First-principles data

Calculations on bismuth tellurium iodide in P3m1, No. 156 (structure relaxed with r2SCAN+rVV10) with B3LYP (remark: it relaxed far from the starting structure) yield a computed smallest direct band-gap energy Eg,dir of 2.09 eV. In experiments on BiTeI (P-3m1), the band gap is 0.38 eV. With LDA, we obtain for zinc-blende CdSe in F-43m an elastic stiffness c33 of 70.4 GPa, an elastic stiffness c44 of 24.1 GPa and an elastic stiffness c66 of 24.1 GPa. With PBE, we obtain for sodium tetrahydridoborate in P42/nmc, No. 137 a cell volume per atom of 9.3 Å3/atom. With r2SCAN, we obtain for wurtzite-stannite Cu2MgSiS4 a lattice parameter a of 7.551 Å, a unit-cell parameter b of 6.407 Å and a lattice constant c of 6.173 Å. Experiment gives it a = 7.563, b = 6.448, c = 6.179 Å (single crystal, single-crystal X-ray diffraction, on the paper's own axes). Calculations on monoclinic digallium trisulfide with r2SCAN0 yield a lattice parameter a of 11.228 Å, a unit-cell parameter b of 6.445 Å, a lattice constant c of 7.038 Å and a β angle of 121.15 deg. In the lab, it shows a = 11.121, b = 6.409, c = 7.012 Å (powder, synchrotron X-ray diffraction, on the paper's own axes). With vdW-DF-cx, we obtain for La5Si3 in I4/mcm, No. 140 a lattice parameter a of 7.942 Å and a lattice constant c of 13.589 Å. When it is measured, a = 7.976, c = 14.107 Å (diffraction). With HSE06, we obtain for SnF4 in I4/mmm a lattice parameter a of 4.092 Å and a lattice constant c of 8.374 Å. Experiment gives it a = 4.048, c = 7.93 Å (SnF4 type). With HSE06, we obtain for chromic bromide in R-3, No. 148 (remark: the highest polar mode's) a νTO(Γ) of 312 cm⁻¹. Calculations on B20 iron monosilicide with vdW-DF-cx yield a lattice parameter a of 4.418 Å. As measured, FeSi (P213) has a = 4.49 Å (B20, powder, mechanically alloyed, formed alongside B2 Fe(Al,Si)). With revPBE+D3, we obtain for sillenite-type Bi12GeO20 a compression modulus of 60 GPa. Measurements on it find a bulk modulus of 63.3 GPa. Calculations on YSAG (yttrium scandium aluminium garnet) with PBEsol yield a lattice parameter a of 12.293 Å. Experimentally, Y3Sc2Al3O12 (Ia-3d) has a = 12.271 Å (diffraction). With HSE06+D3, we obtain for spinel tritin tetranitride a G (polycrystalline average) of 114 GPa, a tensile modulus (isotropic) of 289 GPa, a Poisson coefficient ν in the isotropic approximation of 0.270, an elastic stiffness c11 of 310 GPa, an elastic stiffness c12 of 159 GPa and an elastic stiffness c13 of 159 GPa. When it is measured, the shear modulus is 64 GPa (γ, spinel, nanoindentation). With r2SCAN, we obtain for Cs2Sb in Pnma, No. 62 a lattice parameter a of 16.405 Å, a unit-cell parameter b of 6.456 Å and a lattice constant c of 11.224 Å. Experiment gives Cs2Sb (Pnma) a = 15.985, b = 6.319, c = 10.995 Å (diffraction, on the paper's own axes). With rev-vdW-DF2, we obtain for Ni2MnIn in Fm-3m a cell volume per atom of 13.6 Å3/atom. When it is measured, the volume is 14.01 Å³/atom (diffraction). Calculations on cubic vanadium(II) oxide with PBE+U yield a cell volume per atom of 10.4 Å3/atom. When it is measured, the volume is 8.74 Å³/atom (diffraction). Calculations on szomolnokite (FeSO4·H2O) in C2/c with MS2 (remark: in its own antiferromagnetic order) yield a magnetization M of 0.00 Bohr magnetons per atom.